Relaxed structures from a DFT study of interstitial Ti in HfSiO4 (I41/amd)

They can include metastable forms and reference structures, such as a clean host or a free molecule. Learned potentials proposed many of the starting structures, and made any amorphous part.

A periodic cell (Hf42O168Si42Ti, charge -2, atomic moments summing to 1.7 μB), relaxed in r2SCAN:
253
Lattice="-13.1625 0 5.9708 -6.5812 -13.1625 0 3.2906 3.2906 14.927" pbc="T T T"
O -4.508 -8.247 0.341
Si -3.294 -4.941 0.745
O -6.669 -12.732 1.134
O -6.667 -10.305 1.126
O -10.123 -12.789 1.847
Si -7.638 -11.516 1.786
O -3.285 -6.162 1.821
O -3.293 -3.726 1.821
Si -6.585 -4.943 2.235
Hf -3.324 -1.622 2.234
O -7.804 -8.252 2.644
O -5.361 -8.246 2.643
O -5.386 -1.699 2.645
O -1.225 -1.621 2.642
O -7.798 -4.934 3.317
O -5.363 -4.939 3.307
O -11.994 -11.521 3.354
O -7.818 -11.514 3.406
Si -6.582 -8.238 3.72
Hf -9.871 -4.932 3.731
Hf -3.288 -4.922 3.717
Si -6.594 -1.666 3.728
Hf -9.928 -11.513 3.759
O -9.864 -6.997 4.145
O -3.277 -6.993 4.146
O -3.281 -2.863 4.137
O -9.881 -9.429 4.165
O -9.877 -2.867 4.169
O -3.298 -0.434 4.161
O -13.155 -9.438 4.795
O -6.574 -9.426 4.824
O -13.173 -7.009 4.819
O -6.577 -7.006 4.787
O -6.589 -2.875 4.811
O -6.573 -0.442 4.792
O 0.002 -0.444 4.823
Hf -6.535 -11.517 5.15
Hf -13.106 -11.521 5.197
Si -9.86 -8.205 5.228
Hf -13.166 -4.949 5.239
Hf -6.582 -4.94 5.224
Si -3.278 -1.656 5.225
Si -9.871 -1.634 5.236
O -17.784 -11.522 5.467
O -15.216 -11.52 5.549
O -11.041 -11.512 5.603
O -11.09 -4.934 5.649
O -8.656 -4.938 5.638
O -4.506 -4.919 5.624
O -2.072 -4.913 5.626
O -8.629 -11.513 5.656
O -15.229 -8.251 6.314
O -11.068 -8.172 6.311
O -8.645 -8.21 6.303
O -4.496 -8.205 6.308
O -4.488 -1.692 6.305
O -2.064 -1.652 6.304
O -11.092 -1.626 6.313
O -8.649 -1.621 6.312
Si -9.849 -11.511 6.714
Hf -13.13 -8.249 6.722
Hf -6.577 -8.241 6.711
Si -9.868 -4.93 6.721
Si -3.289 -4.917 6.701
Hf -13.178 -1.64 6.7
Hf -6.551 -1.626 6.714
O -6.578 -10.291 7.138
O -12.91 -10.245 7.109
O -6.581 -6.154 7.119
O -13.161 -6.146 7.135
O -13.168 -3.711 7.135
O -6.584 -3.722 7.127
O -6.33 0.374 7.105
O 0.002 0.414 7.14
Si -15.395 -11.517 7.169
Ti -18.097 -11.52 7.463
O -16.366 -10.304 7.823
O -9.877 -10.29 7.789
O -9.862 -6.141 7.806
O -3.287 -6.136 7.766
O -9.863 -3.709 7.795
O -3.284 -3.711 7.792
O -9.782 0.431 7.83
O -3.298 0.429 7.787
Si -13.342 -11.517 8.145
Si -6.6 -11.519 8.199
Hf -16.438 -8.232 8.226
Hf -9.868 -8.223 8.212
Hf -3.277 -8.216 8.186
Si -13.159 -4.931 8.211
Si -6.583 -4.938 8.201
Hf -9.86 -1.641 8.23
Hf -3.29 -1.634 8.209
O -14.36 -8.26 8.633
O -11.925 -8.178 8.646
O -7.8 -8.222 8.609
O -5.362 -8.218 8.613
O -5.347 -1.689 8.641
O -1.218 -1.653 8.626
O -11.946 -1.626 8.615
O -7.782 -1.61 8.63
O -12.01 -11.517 9.264
O -14.378 -4.933 9.285
O -11.94 -4.927 9.287
O -7.799 -4.934 9.281
O -5.364 -4.935 9.274
O -1.243 1.638 9.275
O 1.2 1.638 9.287
O -18.412 -11.515 9.459
O -14.339 -11.513 9.533
Hf -9.956 -11.512 9.673
Si -13.145 -8.22 9.719
Si -6.584 -8.225 9.687
Hf -9.868 -4.944 9.704
Hf -3.29 -4.915 9.674
Si -0.004 -1.654 9.707
Si -13.167 -1.632 9.691
Si -6.566 -1.646 9.713
Hf -16.463 -11.522 9.923
O -3.293 -6.987 10.036
O -9.881 -9.439 10.114
O -9.857 -7.007 10.125
O -9.868 -2.876 10.123
O -3.279 -2.852 10.113
O -3.304 -0.423 10.111
O -16.436 -9.423 10.157
O -9.86 -0.456 10.163
O -6.602 -9.45 10.751
O -13.127 -9.413 10.823
O -13.171 -6.989 10.781
O -6.604 -7 10.751
O -13.16 -2.862 10.761
O -6.597 -2.874 10.78
O -6.549 -0.456 10.819
O -0.004 -0.439 10.783
Si -3.308 -8.21 11.091
Si -16.437 -8.197 11.209
Si -9.881 -8.228 11.2
Hf -13.161 -4.929 11.195
Hf -6.585 -4.939 11.189
Si -9.867 -1.677 11.223
Si -3.29 -1.636 11.192
Hf -6.556 1.649 11.208
Hf -0.028 1.644 11.171
O -11.088 -4.944 11.611
O -8.661 -4.927 11.606
O -4.508 -4.913 11.581
O -2.078 -4.914 11.587
O -2.076 1.632 11.601
O 2.062 1.626 11.593
O -4.493 1.653 11.6
O -17.654 -11.535 11.74
O -15.214 -11.538 11.746
O -4.529 -8.207 12.136
O -15.225 -8.207 12.289
O -11.087 -8.213 12.281
O -8.669 -8.235 12.283
O -11.084 -1.667 12.296
O -8.654 -1.668 12.303
O -4.502 -1.655 12.277
O -2.075 -1.637 12.272
Hf -13.134 -8.226 12.712
Hf -6.606 -8.231 12.675
Si -9.872 -4.945 12.691
Si -3.296 -4.905 12.66
Hf -0.002 -1.653 12.688
Hf -13.16 -1.63 12.687
Hf -6.578 -1.643 12.694
Si -3.281 1.647 12.683
Si -9.854 1.628 12.791
O -13.142 -10.295 13.132
O -6.616 -10.332 13.06
O -13.159 -6.143 13.099
O -6.613 -6.127 13.064
O -13.158 -3.713 13.094
O -6.566 -3.709 13.103
O -6.559 0.417 13.131
O 0.008 0.407 13.102
O -3.303 -6.126 13.72
O -16.447 -10.297 13.817
O -9.864 -10.305 13.769
O -9.858 -6.158 13.772
O -9.883 -3.729 13.77
O -3.294 -3.706 13.759
O -9.87 0.406 13.846
O -3.305 0.425 13.758
Hf -3.281 -8.222 13.96
Hf -9.788 -8.232 14.21
Si -13.158 -4.928 14.176
Si -6.596 -4.936 14.17
Hf -9.873 -1.666 14.209
Hf -3.295 -1.639 14.179
Si -6.579 1.643 14.195
Si -0.018 1.639 14.164
O -5.405 -8.232 14.35
O -14.362 -8.22 14.596
O -11.92 -8.22 14.608
O -7.734 -8.226 14.619
O -11.946 -1.658 14.606
O -1.222 -1.655 14.596
O -7.799 -1.647 14.609
O -5.363 -1.648 14.601
O -14.379 -4.923 15.247
O -7.816 -4.893 15.242
O -1.238 1.597 15.236
O -5.38 -4.973 15.253
O -11.944 -4.93 15.257
O -7.801 1.635 15.269
O -5.363 1.639 15.274
O 1.197 1.678 15.25
Si -13.143 -8.225 15.683
Si -6.401 -8.226 15.738
Hf -9.873 -4.947 15.674
Hf -3.303 -4.942 15.653
Si -6.58 -1.644 15.682
Hf -9.885 1.634 15.697
Hf -3.295 1.642 15.671
O -16.459 -9.447 16.036
O -9.866 -9.453 16.094
O -9.864 -7.01 16.096
O -9.878 -2.871 16.09
O -3.299 -2.873 16.088
O -9.876 -0.446 16.116
O -3.3 -0.442 16.077
O -13.167 -9.454 16.745
O -13.164 -6.996 16.742
O -6.832 -6.955 16.778
O -13.167 -2.869 16.76
O -6.578 -2.86 16.756
O -6.582 -0.428 16.764
Si -9.895 -8.232 17.169
Hf -13.165 -4.952 17.167
Hf -6.612 -4.955 17.169
Si -9.874 -1.665 17.182
Hf -6.585 1.659 17.171
O -11.099 -4.929 17.579
O -8.675 -4.889 17.578
O -8.667 1.623 17.575
O -4.518 1.629 17.58
O -15.252 -8.208 18.112
O -11.114 -8.23 18.227
O -11.091 -1.669 18.257
O -8.657 -1.663 18.259
Si -9.888 1.615 18.645
Hf -13.208 -8.227 18.733
Si -9.885 -4.925 18.658
O -13.166 -6.138 19.06
O -13.166 -3.719 19.093
O -6.587 2.844 19.059
O -9.886 0.412 19.737
O -9.89 2.841 19.696
Si -13.159 -4.949 20.162
O -11.948 -1.648 20.569

A periodic cell (Hf42O168Si42Ti, charge -4), relaxed in r2SCAN with forces of up to 0.14 eV/Å left:
253
Lattice="-13.1625 0 5.9708 -6.5812 -13.1625 0 3.2906 3.2906 14.927" pbc="T T T"
O -4.514 -8.234 0.336
Si -3.303 -4.948 0.748
O -6.574 -10.347 1.111
O -6.818 -12.745 1.214
O -10.095 -12.763 1.846
Si -7.653 -11.439 1.814
O -3.292 -6.173 1.819
O -3.31 -3.733 1.824
Si -6.588 -4.952 2.229
Hf -3.311 -1.612 2.219
O -7.81 -8.29 2.637
O -5.377 -8.239 2.644
O -5.382 -1.685 2.634
O -1.282 -1.652 2.696
O -12.004 -11.519 3.349
O -7.805 -4.941 3.304
O -5.369 -4.945 3.303
O -7.886 -11.473 3.427
O -5.433 -11.406 3.452
Si -6.594 -8.237 3.724
Hf -9.879 -4.941 3.712
Hf -3.295 -4.924 3.72
Si -6.585 -1.656 3.725
Hf -9.947 -11.516 3.764
O -9.848 -7.002 4.133
O -3.277 -6.996 4.148
O -9.831 -2.89 4.084
O -9.901 -9.427 4.176
O -3.312 -2.87 4.155
O -3.325 -0.432 4.167
O -13.142 -9.423 4.782
O -13.185 -6.992 4.816
O -6.593 -6.993 4.777
O -6.573 -2.876 4.791
O -0.002 -0.464 4.813
O -6.568 -0.428 4.784
O -6.603 -9.402 4.851
Hf -6.543 -11.509 5.143
Hf -13.096 -11.509 5.196
Si -9.859 -8.199 5.23
Hf -13.171 -4.917 5.245
Hf -6.593 -4.926 5.222
Si -9.833 -1.697 5.192
Si -3.308 -1.654 5.231
O -17.721 -11.567 5.502
O -15.179 -11.421 5.503
O -11.037 -11.522 5.606
O -11.088 -4.944 5.624
O -8.664 -4.924 5.633
O -4.517 -4.932 5.627
O -2.083 -4.928 5.633
O -8.626 -11.513 5.689
O -11.059 -1.831 6.226
O -8.611 -1.684 6.242
O -15.231 -8.286 6.31
O -8.647 -8.206 6.307
O -4.501 -8.21 6.3
O -11.066 -8.139 6.308
O -4.513 -1.675 6.316
O -2.093 -1.635 6.315
Si -9.852 -11.503 6.726
Hf -13.122 -8.235 6.714
Hf -6.581 -8.239 6.714
Si -9.882 -4.91 6.72
Si -3.301 -4.926 6.704
Hf -6.595 -1.601 6.736
Hf -13.088 -1.588 6.763
Si -15.355 -11.388 7.122
O -12.799 -10.203 7.104
O -13.169 -6.151 7.143
O -6.586 -6.151 7.117
O -13.188 -3.732 7.106
O -6.58 -3.719 7.12
O -6.391 0.42 7.104
O -6.569 -10.287 7.151
O 0.002 0.405 7.156
Ti -18.062 -11.888 7.524
O -9.521 0.419 7.659
O -16.492 -10.331 7.778
O -9.882 -10.277 7.793
O -9.864 -6.139 7.792
O -3.294 -6.144 7.772
O -9.896 -3.717 7.811
O -3.295 -3.716 7.792
O -3.317 0.439 7.8
Si -13.337 -11.436 8.147
Hf -16.457 -8.254 8.231
Hf -9.871 -8.204 8.217
Hf -3.278 -8.231 8.186
Si -13.17 -4.923 8.208
Si -6.588 -4.931 8.195
Hf -3.315 -1.628 8.207
Hf -9.997 -1.523 8.16
Si -0.021 1.642 8.204
O -14.364 -8.284 8.625
O -7.798 -8.217 8.613
O -5.359 -8.213 8.617
O -5.359 -1.677 8.648
O -1.235 -1.654 8.634
O -7.798 -1.587 8.606
O -11.926 -8.152 8.655
O -12.025 -1.919 8.681
O -11.999 -11.493 9.258
O -14.392 -4.925 9.285
O -11.967 -4.941 9.306
O -7.799 -4.935 9.279
O -5.367 -4.933 9.271
O -1.247 1.642 9.278
O 1.192 1.639 9.302
O -14.339 -11.501 9.524
Hf -16.607 -11.556 9.722
Hf -9.966 -11.501 9.68
Si -13.153 -8.222 9.716
Si -6.582 -8.221 9.691
Hf -9.881 -4.898 9.679
Hf -3.298 -4.921 9.676
Si -13.224 -1.701 9.728
Si -0.017 -1.655 9.71
Si -6.605 -1.635 9.696
O -16.463 -9.421 10.113
O -9.878 -9.425 10.118
O -9.852 -6.99 10.121
O -3.287 -6.989 10.05
O -3.289 -2.855 10.113
O -9.947 -0.449 10.119
O -3.308 -0.422 10.114
O -9.874 -2.887 10.152
O -13.116 -9.408 10.825
O -6.601 -9.447 10.752
O -13.201 -6.996 10.783
O -6.599 -6.994 10.751
O -13.249 -2.885 10.843
O -6.617 -2.867 10.77
O -6.552 -0.458 10.819
O -0.012 -0.439 10.787
Si -3.302 -8.21 11.115
Si -16.445 -8.221 11.192
Si -9.876 -8.208 11.197
Hf -13.171 -4.942 11.208
Hf -6.599 -4.933 11.182
Si -9.896 -1.658 11.195
Si -3.297 -1.637 11.19
Hf -6.586 1.645 11.196
Hf -0.023 1.648 11.178
O -11.103 -4.945 11.619
O -8.663 -4.923 11.607
O -4.516 -4.919 11.582
O -2.087 -4.911 11.588
O -2.071 1.634 11.609
O -4.492 1.654 11.597
O 2.071 1.658 11.601
O -17.65 -11.534 11.695
O -15.126 -11.562 11.836
O -4.526 -8.216 12.149
O -15.234 -8.234 12.28
O -11.082 -8.193 12.28
O -8.664 -8.226 12.282
O -11.103 -1.66 12.293
O -4.506 -1.662 12.275
O -8.677 -1.624 12.28
O -2.08 -1.64 12.271
Hf -13.135 -8.238 12.706
Hf -6.587 -8.232 12.684
Si -9.879 -4.935 12.683
Si -3.303 -4.911 12.663
Hf -13.18 -1.633 12.697
Hf -6.592 -1.636 12.673
Hf -0.004 -1.65 12.692
Si -9.846 1.629 12.742
Si -3.285 1.648 12.68
O -13.105 -10.286 13.142
O -6.61 -10.331 13.061
O -13.167 -6.152 13.106
O -6.615 -6.123 13.062
O -13.166 -3.719 13.123
O -6.567 -3.707 13.095
O -6.51 0.399 13.146
O 0.019 0.41 13.107
O -3.293 -6.129 13.726
O -16.478 -10.301 13.803
O -9.864 -10.302 13.766
O -9.859 -6.146 13.77
O -9.891 -3.718 13.762
O -3.303 -3.711 13.758
O -9.912 0.417 13.834
O -3.307 0.425 13.757
Hf -3.221 -8.225 14.036
Hf -9.782 -8.224 14.201
Si -13.165 -4.939 14.186
Si -6.596 -4.932 14.165
Hf -9.89 -1.645 14.188
Hf -3.305 -1.644 14.176
Si -6.569 1.639 14.185
Si 0.008 1.644 14.174
O -5.401 -8.238 14.36
O -14.362 -8.224 14.588
O -11.916 -8.214 14.61
O -7.733 -8.208 14.615
O -11.958 -1.663 14.612
O -7.812 -1.656 14.587
O -5.367 -1.673 14.593
O -1.231 -1.658 14.595
O -7.82 -4.877 15.232
O -7.802 1.632 15.247
O -1.234 1.602 15.227
O -5.381 -4.989 15.25
O -14.386 -4.935 15.255
O -11.948 -4.94 15.262
O -5.359 1.642 15.276
O 1.204 1.692 15.268
Si -13.145 -8.227 15.679
Si -6.399 -8.182 15.742
Hf -3.293 -4.967 15.655
Hf -9.876 -4.934 15.666
Si -6.592 -1.656 15.659
Hf -9.889 1.642 15.68
Hf -3.287 1.643 15.671
O -16.443 -9.44 16.04
O -9.851 -9.445 16.079
O -9.861 -6.999 16.089
O -9.892 -2.861 16.082
O -3.304 -2.885 16.085
O -9.884 -0.436 16.108
O -3.304 -0.449 16.072
O -13.176 -9.458 16.735
O -13.173 -6.995 16.734
O -6.588 -2.867 16.741
O -6.592 -0.436 16.725
O -6.903 -6.932 16.78
O -13.179 -2.871 16.761
Si -9.897 -8.227 17.156
Hf -13.173 -4.958 17.171
Hf -6.624 -4.957 17.17
Si -9.883 -1.656 17.174
Hf -6.582 1.651 17.151
O -11.106 -4.924 17.578
O -8.684 -4.862 17.571
O -8.662 1.631 17.566
O -4.506 1.641 17.568
O -15.243 -8.197 18.137
O -11.124 -8.235 18.194
O -11.101 -1.663 18.247
O -8.66 -1.66 18.24
Hf -13.202 -8.242 18.739
Si -9.89 -4.905 18.655
Si -9.874 1.632 18.656
O -13.19 -6.135 19.048
O -13.164 -3.72 19.096
O -6.574 2.821 19.051
O -9.893 0.409 19.713
O -9.837 2.854 19.717
Si -13.164 -4.955 20.16
O -11.963 -1.658 20.564

A periodic cell (Hf42O168Si42Ti, charge -3, atomic moments summing to 0.8 μB), relaxed in r2SCAN:
253
Lattice="-13.1625 0 5.9708 -6.5812 -13.1625 0 3.2906 3.2906 14.927" pbc="T T T"
O -4.497 -8.233 0.339
Si -3.292 -4.941 0.747
O -6.681 -10.298 1.147
O -6.683 -12.739 1.151
O -10.125 -12.791 1.85
Si -7.641 -11.517 1.809
O -3.283 -6.16 1.825
O -3.292 -3.726 1.823
Si -6.581 -4.945 2.237
Hf -3.322 -1.62 2.236
O -5.37 -8.237 2.646
O -5.384 -1.701 2.645
O -7.812 -8.243 2.655
O -1.234 -1.63 2.652
O -7.796 -4.935 3.317
O -5.361 -4.939 3.31
O -11.995 -11.52 3.353
O -7.868 -11.516 3.423
O -5.406 -11.508 3.489
Si -6.588 -8.233 3.727
Hf -9.869 -4.933 3.729
Hf -3.285 -4.929 3.719
Si -6.589 -1.666 3.729
Hf -9.938 -11.515 3.768
O -9.864 -6.995 4.15
O -3.282 -2.869 4.143
O -9.889 -9.428 4.171
O -3.272 -6.995 4.152
O -9.874 -2.872 4.161
O -3.307 -0.438 4.169
O -13.147 -9.434 4.793
O -6.592 -9.415 4.837
O -13.164 -7.002 4.815
O -6.576 -6.999 4.792
O -6.581 -2.877 4.81
O -0.014 -0.453 4.834
O -6.565 -0.442 4.791
Hf -13.101 -11.519 5.199
Hf -6.549 -11.516 5.168
Si -9.86 -8.203 5.232
Hf -13.163 -4.944 5.239
Hf -6.579 -4.938 5.228
Si -3.279 -1.662 5.229
Si -9.863 -1.642 5.231
O -17.709 -11.523 5.477
O -15.187 -11.519 5.531
O -11.045 -11.514 5.613
O -11.087 -4.933 5.648
O -8.653 -4.937 5.64
O -4.502 -4.926 5.628
O -2.069 -4.917 5.63
O -8.638 -11.514 5.675
O -15.214 -8.232 6.302
O -11.066 -8.168 6.316
O -8.645 -8.207 6.308
O -4.497 -8.211 6.306
O -4.486 -1.698 6.31
O -2.065 -1.658 6.309
O -11.082 -1.642 6.308
O -8.636 -1.642 6.298
Si -9.856 -11.513 6.728
Hf -13.128 -8.25 6.724
Hf -6.575 -8.242 6.716
Si -9.866 -4.929 6.722
Si -3.285 -4.925 6.705
Hf -13.171 -1.632 6.705
Hf -6.55 -1.623 6.717
Si -15.38 -11.518 7.147
O -12.909 -10.242 7.113
O -6.577 -6.154 7.123
O -13.156 -6.144 7.135
O -13.166 -3.711 7.133
O -6.577 -3.724 7.128
O -6.329 0.371 7.111
O -6.578 -10.287 7.153
O 0.001 0.409 7.154
Ti -18.091 -11.521 7.493
O -16.339 -10.287 7.774
O -9.881 -10.289 7.797
O -9.86 -6.14 7.807
O -3.282 -6.145 7.77
O -9.862 -3.711 7.798
O -3.282 -3.719 7.796
O -9.754 0.412 7.776
O -3.302 0.423 7.795
Si -13.348 -11.516 8.157
Hf -16.439 -8.239 8.221
Hf -9.866 -8.222 8.216
Hf -3.274 -8.232 8.191
Si -13.156 -4.93 8.211
Si -6.577 -4.938 8.204
Hf -9.862 -1.633 8.221
Hf -3.289 -1.64 8.213
Si -0.021 1.643 8.208
O -14.356 -8.258 8.633
O -11.922 -8.173 8.65
O -7.797 -8.218 8.612
O -5.359 -8.215 8.619
O -5.344 -1.696 8.645
O -1.218 -1.656 8.629
O -11.955 -1.634 8.615
O -7.779 -1.613 8.629
O -11.997 -11.518 9.256
O -14.375 -4.932 9.285
O -11.938 -4.926 9.288
O -7.796 -4.931 9.282
O -5.359 -4.938 9.278
O -1.246 1.636 9.281
O 1.195 1.638 9.298
O -14.334 -11.51 9.539
Hf -9.965 -11.513 9.684
Si -13.143 -8.22 9.72
Si -6.581 -8.224 9.692
Hf -9.864 -4.936 9.704
Hf -3.285 -4.929 9.68
Si -0.002 -1.654 9.707
Si -13.173 -1.636 9.696
Si -6.566 -1.649 9.713
Hf -16.591 -11.518 9.75
O -3.28 -6.994 10.047
O -16.464 -9.423 10.126
O -9.875 -9.435 10.118
O -9.851 -7.003 10.127
O -9.864 -2.872 10.126
O -3.277 -2.861 10.117
O -9.89 -0.45 10.129
O -3.302 -0.431 10.115
O -6.605 -9.451 10.751
O -13.115 -9.406 10.828
O -13.171 -6.986 10.78
O -6.607 -6.995 10.751
O -13.16 -2.868 10.764
O -6.596 -2.878 10.779
O -6.538 -0.463 10.822
O -0.002 -0.44 10.785
Si -3.308 -8.214 11.116
Si -16.441 -8.215 11.2
Si -9.873 -8.224 11.204
Hf -13.158 -4.931 11.196
Hf -6.581 -4.941 11.194
Si -9.871 -1.655 11.208
Si -3.288 -1.643 11.195
Hf -6.578 1.649 11.207
Hf -0.026 1.647 11.175
O -11.085 -4.941 11.611
O -8.658 -4.923 11.605
O -4.502 -4.926 11.589
O -2.073 -4.919 11.591
O -2.071 1.628 11.61
O 2.067 1.636 11.598
O -4.489 1.651 11.599
O -17.646 -11.532 11.712
O -15.133 -11.538 11.824
O -4.541 -8.21 12.134
O -15.226 -8.229 12.28
O -11.08 -8.204 12.283
O -8.662 -8.232 12.286
O -11.085 -1.66 12.29
O -4.497 -1.664 12.281
O -8.656 -1.645 12.289
O -2.071 -1.64 12.274
Hf -13.13 -8.233 12.71
Hf -6.585 -8.231 12.684
Si -9.869 -4.938 12.691
Si -3.288 -4.916 12.669
Hf 0.001 -1.651 12.688
Hf -13.159 -1.63 12.687
Hf -6.576 -1.637 12.691
Si -3.283 1.644 12.685
Si -9.838 1.631 12.753
O -13.101 -10.285 13.148
O -6.615 -10.334 13.062
O -13.156 -6.144 13.099
O -6.612 -6.123 13.066
O -13.155 -3.714 13.096
O -6.563 -3.707 13.104
O -6.516 0.405 13.148
O 0.014 0.406 13.105
O -3.28 -6.131 13.735
O -16.469 -10.302 13.813
O -9.862 -10.307 13.772
O -9.853 -6.15 13.772
O -9.88 -3.72 13.766
O -3.291 -3.71 13.76
O -9.892 0.413 13.837
O -3.304 0.423 13.762
Hf -3.21 -8.226 14.046
Hf -9.778 -8.229 14.207
Si -13.155 -4.93 14.177
Si -6.591 -4.933 14.172
Hf -9.873 -1.648 14.2
Hf -3.294 -1.644 14.182
Si -6.567 1.641 14.193
Si -0.013 1.639 14.166
O -5.402 -8.232 14.356
O -14.357 -8.222 14.59
O -11.912 -8.211 14.611
O -7.733 -8.225 14.625
O -11.944 -1.66 14.606
O -5.359 -1.66 14.606
O -1.219 -1.655 14.597
O -7.798 -1.646 14.604
O -14.375 -4.924 15.248
O -7.812 -4.888 15.241
O -1.235 1.594 15.237
O -5.377 -4.972 15.256
O -11.94 -4.928 15.256
O -7.797 1.634 15.26
O -5.359 1.637 15.285
O 1.2 1.678 15.253
Si -13.14 -8.224 15.68
Si -6.391 -8.226 15.74
Hf -3.295 -4.951 15.662
Hf -9.868 -4.94 15.672
Si -6.58 -1.647 15.68
Hf -9.886 1.64 15.68
Hf -3.292 1.641 15.673
O -16.446 -9.446 16.042
O -9.859 -9.452 16.092
O -9.856 -7.004 16.093
O -9.876 -2.865 16.088
O -3.294 -2.873 16.089
O -9.874 -0.441 16.112
O -3.297 -0.442 16.08
O -13.166 -9.454 16.738
O -13.166 -6.993 16.737
O -6.834 -6.953 16.78
O -13.164 -2.869 16.759
O -6.582 -2.86 16.757
O -6.581 -0.43 16.76
Si -9.89 -8.229 17.163
Hf -13.161 -4.953 17.168
Hf -6.609 -4.959 17.171
Si -9.872 -1.659 17.178
Hf -6.584 1.659 17.167
O -11.095 -4.925 17.578
O -8.673 -4.884 17.576
O -8.662 1.625 17.571
O -4.515 1.628 17.583
O -15.246 -8.212 18.132
O -11.112 -8.227 18.213
O -11.088 -1.665 18.254
O -8.655 -1.657 18.256
Si -9.88 1.623 18.645
Hf -13.199 -8.228 18.73
Si -9.88 -4.92 18.658
O -13.154 -6.131 19.056
O -13.162 -3.714 19.089
O -6.577 2.838 19.055
O -9.884 0.413 19.732
O -9.866 2.842 19.708
Si -13.15 -4.943 20.16
O -11.945 -1.649 20.57
